According to r²SCAN+rVV10, Rb2MnBr4 (space group I4/mmm) has a calculated widest gap in the density of states around E_F of 3.335 eV and a calculated energy gap between occupied and unoccupied states of 3.335 eV.
At the DD-r²SCANH level, Bi_Se (site 2 of 2) in orthorhombic Cd2Zn2SSe3 (space group Amm2) (substitution level 1/12) shows a calculated widest gap in the density of states around E_F of 1.028 eV, a calculated energy gap between occupied and unoccupied states of 1.028 eV, a total spin magnetic moment of the cell of 1 μ_B and a highest spin moment of any atom of 0.255 μ_B.
At the HSE06 hybrid DFT level, neutral Si_i in hexagonal NaY3SiS7 (space group P6_3) (24-atom host supercell) shows a calculated widest gap in the density of states around E_F of 1.686 eV and a calculated energy gap between occupied and unoccupied states of 1.686 eV.
According to DSH, Se_Te (3-fold site) in triclinic BiTeO4 (space group P1) (substitution level 1/8) has a calculated widest gap in the density of states around E_F of 4.529 eV and a calculated energy gap between occupied and unoccupied states of 4.529 eV.
At the HISS level, As_S (site 2 of 3) in orthorhombic NaAlP2S6 (space group Fdd2) (substitution level 1/24) shows a calculated widest gap in the density of states around E_F of 2.128 eV, a calculated energy gap between occupied and unoccupied states of 2.128 eV, a total spin magnetic moment of the cell of 1 μ_B and a highest spin moment of any atom of 0.377 μ_B.
At the DFT-LDA level, neutral H_i in cubic Fr2PdH6 (space group Fm-3m) (36-atom host supercell) (remark: doubtful) shows a calculated widest gap in the density of states around E_F of 1.528 eV.
According to HSEsol, PdSnSe4 (space group C2/m) has a calculated widest gap in the density of states around E_F of 0.323 eV and a calculated energy gap between occupied and unoccupied states of 0.323 eV.
According to rSCAN, Se_Sb (site 1 of 3) in trigonal Al6P2AsSb3 (space group P3m1) (substitution level 1/12) has a calculated widest gap in the density of states around E_F of 0.542 eV and a calculated energy gap between occupied and unoccupied states of 0.000 eV.
According to HSE06 hybrid DFT, monoclinic MgV2O2F6 (space group C2) (remark: doubtful) has a calculated widest gap in the density of states around E_F of 3.127 eV.
According to PBEsol+SOC, monoclinic Li3H3N2 (space group Pm) has a calculated widest gap in the density of states around E_F of 1.852 eV and a calculated energy gap between occupied and unoccupied states of 1.852 eV.
According to HSE06 hybrid DFT, orthorhombic LiScTi2O6 (space group Pmc2_1) has a calculated widest gap in the density of states around E_F of 4.899 eV and a calculated energy gap between occupied and unoccupied states of 4.899 eV.
At the revPBE0 level, Ruddlesden-Popper Ba2ZrO4 shows a calculated widest gap in the density of states around E_F of 5.392 eV and a calculated energy gap between occupied and unoccupied states of 5.392 eV.
According to HSE06 hybrid DFT, orthorhombic Ca2Ga2O5 (space group Ima2) has a calculated widest gap in the density of states around E_F of 4.024 eV and a calculated energy gap between occupied and unoccupied states of 4.024 eV.
According to HSE12, neutral V_Cl (site 3 of 6) in triclinic Li2AgMnCl6 (space group P1) (30-atom host supercell) has a calculated widest gap in the density of states around E_F of 2.602 eV, a calculated energy gap between occupied and unoccupied states of 0.496 eV, a total spin magnetic moment of the cell of 13 μ_B and a highest spin moment of any atom of 4.578 μ_B.
According to HSE06 hybrid DFT, P_O (next to 2 Ca and 2 Sn) in orthorhombic calcium metastannate (substitution level 1/24) has a calculated widest gap in the density of states around E_F of 2.066 eV, a calculated energy gap between occupied and unoccupied states of 2.066 eV, a total spin magnetic moment of the cell of 1 μ_B and a highest spin moment of any atom of 0.498 μ_B. In experiments on undoped CaSnO3 (Pnma), the band gap is 4.4 eV (powder, diffuse reflectance).
According to r2SCAN meta-GGA, neutral In_Ga in trigonal In2GaAlAs4 (space group P3m1) (32-atom host supercell) has a calculated widest gap in the density of states around E_F of 0.503 eV and a calculated energy gap between occupied and unoccupied states of 0.503 eV.